Computed values

Formula & Space group & Method & Remark & Result & experimental value \\
\hline
CuAuI$_{2}$ & P2$_{1}$/m & HSE06 hybrid DFT & - & calculated energy gap 1.76 eV & - \\
ordered Rb$_{0.5}$Na$_{0.5}$VO$_{3}$ & C2/c & r2SCAN+rVV10 & - & E$_{form}$ -2.55 eV per atom & - \\
TaSiTeI7 & C2/m & HSE06 hybrid DFT & - & calculated direct gap E$_{g}$^dir 0.50 eV & - \\
Cs$_{2}$MgI$_{4}$ & Ama2 & HSE06 hybrid DFT & - & calculated direct gap E$_{g}$^dir 4.93 eV & - \\
wurtzite-derived Mg$_{2}$SbN$_{3}$ & Cmc2$_{1}$ & r2SCANh & - & calculated energy gap 2.70 eV & - \\
Y$_{6}$Fe$_{7}$Al$_{5}$ & R-3m & r2SCAN meta-GGA & the magnetic order is undecided & largest atomic magnetic moment 2.78 Bohr magnetons; μ_0M_s 0.44 T; absolute spin polarisation at the Fermi level 46 %; energetic preference for ferromagnetism over the lowest-lying alternative ordering 3.5 meV per magnetic atom & - \\
V7Ga & Im-3m & GGA-PBE & - & crystal density 6.53 g/cm³; signed distance to the hull of all other phases (positive above) 34 meV per atom; cohesive energy per atom 5.11 eV per atom; density of states at the Fermi energy 1.29 per eV per atom & - \\
tetragonal CeMn2Si2 & I4/mmm & GGA-PBE & - & volume per atom 16.1 Å^3/atom & - \\
Rb$_{2}$TaBr$_{4}$F$_{2}$ & C2/m & a test of r2SCAN+rVV10's magnetic order (no splitting calculated) & - & average altermagnetic splitting ⟨ΔE⟩ from HSE06 0.000 eV & - \\
AlOCl & Pmmn & r2SCAN+rVV10 & - & crystal density 2.95 g/cm³; signed distance to the hull of all other phases (positive above) 5 meV per atom; cohesive energy per atom 5.33 eV per atom & density = 2.6 g/cm³ (powder, X-ray density, X-ray diffraction) \\
La$_{2}$Ac$_{3}$Sb$_{3}$As & P6$_{3}$/mcm & r2SCAN meta-GGA & - & largest atomic magnetic moment 0.49 Bohr magnetons; μ_0M_s 0.10 T; absolute spin polarisation at the Fermi level 16 %; energetic preference for ferromagnetism over the lowest-lying alternative ordering 24 meV per magnetic atom & - \\
TcOF$_{2}$ & Cmc2$_{1}$ & r2SCAN+rVV10 & - & magnetic moment 0.00 μ_B/atom & - \\
ordered Ba$_{0.5}$Ca$_{0.5}$Be$_{2}$N$_{2}$ & P4/nbm & HSE06 hybrid DFT & - & calculated direct gap E$_{g}$^dir 2.78 eV & - \\
plumboselite (Pb$_{3}$O$_{2}$(SeO$_{3}$)) & - & evGW0 from PBE & - & minimum direct band gap (evGW0) 3.95 eV & - \\
Na$_{2}$Ni$_{3}$(PO$_{4}$)$_{2}$(OH)$_{2}$ & C2/m & r2SCAN+U & - & magnetic moment 0.00 μ_B/atom & - \\
KV(SO$_{4}$)$_{2}$ & R-3 & HSE06 hybrid DFT & - & calculated energy gap 3.35 eV & - \\
CoO$_{2}$ & Pnnm & r2SCAN+rVV10 & - & magnetic moment 0.33 μ_B/atom & - \\
rhombohedral CrCl$_{3}$ & - & r2SCAN meta-GGA & the magnetic order is undecided & magnetic moment 0.75 μ_B/atom & saturation moment per atom = 0.75 μB (rhombohedral low-temperature phase, in a saturating field, 2 K, magnetization) \\
CsLiF2 & C2/c & r2SCAN meta-GGA & - & crystal density 4.16 g/cm³; cohesive energy per atom 4.01 eV per atom & - \\
CsB$_{3}$S$_{5}$ & C2 & GGA-PBE & - & crystal density 2.41 g/cm³; signed distance to the hull of all other phases (positive above) 6 meV per atom; cohesive energy per atom 4.50 eV per atom & - \\
In(IO$_{3}$)$_{3}$ & R-3 & r2SCAN+rVV10 & - & crystal density 5.54 g/cm³; signed distance to the hull of all other phases (positive above) -33 meV per atom; cohesive energy per atom 3.17 eV per atom & - \\
Rb$_{2}$HfF$_{6}$ & I4/m & PBE0 & - & calculated energy gap 9.48 eV & - \\
Hg$_{3}$AsS$_{4}$Cl & P6$_{3}$mc & HSE06+D3 & - & calculated energy gap 2.26 eV & band gap = 2.41 eV (optical absorption) \\
BaSrMn2O6 & P-6m2 & r2SCAN+U & - & largest atomic magnetic moment 2.53 Bohr magnetons; μ_0M_s 0.00 T; energetic preference for ferromagnetism over the lowest-lying alternative ordering -110 meV per magnetic atom & - \\